DFT results

hexagonal RhSn (P63/mmc, #194), on the lattice of RhBi | DFT-LDA (remark: without LO-TO splitting) | top optical phonon 180 cm⁻¹
MnFeInGa (Pmmm), -3% biaxial strain in the (010) plane, other dimensions held | DFT (PBEsol) (remark: without LO-TO splitting) | top optical phonon 277 cm⁻¹
trigonal AuCuPdSn2 (P3m1, #156) | DFT (PBEsol) | density of states within about 0.2 eV of the Fermi level 0.322 states/eV per atom | shear modulus (Hill average) 16.85 GPa | Young's modulus (Hill average) 48.18 GPa | elastic constant C11 136.6 GPa | elastic constant C12 120.9 GPa | elastic constant C13 79.16 GPa
tetragonal NOTa (I41md, #109), +0.75% biaxial strain in the (001) plane | DFT-LDA | calculated smallest direct gap 1.770 eV [experiment: unstrained NOTa (C2/m): smallest direct gap 2.59 eV (powder, optical)]